Simulation summary

With HSE06 hybrid DFT, we obtain for RbLiO (space group Cmce, No. 64) a calculated band-gap energy of 3.95 eV.

Calculations on antiperovskite Tb3AlC with r2SCAN meta-GGA (remark: 4f levels left out) yield a calculated band-gap energy of 0.00 eV.

With HSE06 hybrid DFT, we obtain for ZnSnAs2P12 (space group Pnma) a calculated band-gap energy of 1.63 eV.

Calculations on SrNpN2 (space group R-3m, No. 166) with r2SCAN meta-GGA yield a calculated band-gap energy of 0.00 eV.

Calculations on PICl4 (space group Pbcm) with HSE06+D3 yield a calculated band-gap energy of 2.95 eV.

With HSE06 hybrid DFT, we obtain for AgTa3O8 (space group C2/c, No. 15) a calculated band-gap energy of 3.69 eV.

Calculations on ZrSnS3 (space group Pnma, No. 62) with DFT (PBEsol) yield a calculated band-gap energy of 0.75 eV. In experiments on it, the band gap is 1.16 eV (powder, optical measurement).

Calculations on CaLa2TiO6 (space group R-3, No. 148) with HSE06 hybrid DFT yield a calculated band-gap energy of 4.97 eV.

With r2SCAN meta-GGA, we obtain for Ba2Th3Ge4 (space group P-3m1, No. 164) a calculated band-gap energy of 0.00 eV.

With HSE06 hybrid DFT, we obtain for CaTaSbO6 (space group P312, No. 149) a calculated band-gap energy of 4.72 eV.

Calculations on TlNbO4 (space group P2/c, No. 13) with HSE06 hybrid DFT yield a calculated band-gap energy of 3.56 eV.

Calculations on Mg2PtTe (space group R-3m) with r²SCAN+rVV10 yield a calculated band-gap energy of 0.00 eV.

Calculations on BiIrTe (space group P2_1/c, No. 14) with r²SCAN+rVV10 yield a calculated band-gap energy of 0.00 eV.

Calculations on ZrSn2 (space group Fddd) with r2SCAN meta-GGA yield a calculated band-gap energy of 0.00 eV.

Calculations on TbNiC2 (space group Amm2, No. 38) with r2SCAN meta-GGA (remark: 4f levels left out) yield a calculated band-gap energy of 0.00 eV.

Calculations on NaBaH3 (space group Pnma, No. 62) with HSE06 hybrid DFT yield a calculated band-gap energy of 3.54 eV.

Calculations on Pt2TeSeS2 (space group Pmc2_1, No. 26) with HSE06 hybrid DFT yield a calculated band-gap energy of 0.43 eV.

With HSE06 hybrid DFT, we obtain for Cd5O2(OH)6 (space group R-3m, No. 166) a calculated band-gap energy of 2.15 eV.

With r²SCAN+rVV10, we obtain for Li4Lu5Po6Te4 (space group P-3m1, No. 164) a calculated band-gap energy of 0.00 eV.

Calculations on Ba2ZnCl6 (space group P2_1, No. 4) with r²SCAN+rVV10 yield a calculated band-gap energy of 5.42 eV.

Calculations on TaON (space group R-3m) with HSE06 hybrid DFT yield a calculated band-gap energy of 3.27 eV. In experiments on TaON (β), the band gap is 2.4 eV.

With r2SCAN meta-GGA, we obtain for AcRh3B (space group Pm-3m, No. 221) a calculated band-gap energy of 0.00 eV.

With HSE06 hybrid DFT, we obtain for HfTiO4 (space group Cmm2, No. 35) a calculated band-gap energy of 4.26 eV. In the lab, HfTiO4 (orthorhombic, Pbcn) shows an optical gap of 3.42 eV (film, annealed, indirect allowed transition, XPS Hf:Ti 0.38:0.62, optical absorption).

With r²SCAN+rVV10, we obtain for K2Cu2Te5 (space group Cmcm, No. 63) a calculated band-gap energy of 0.00 eV.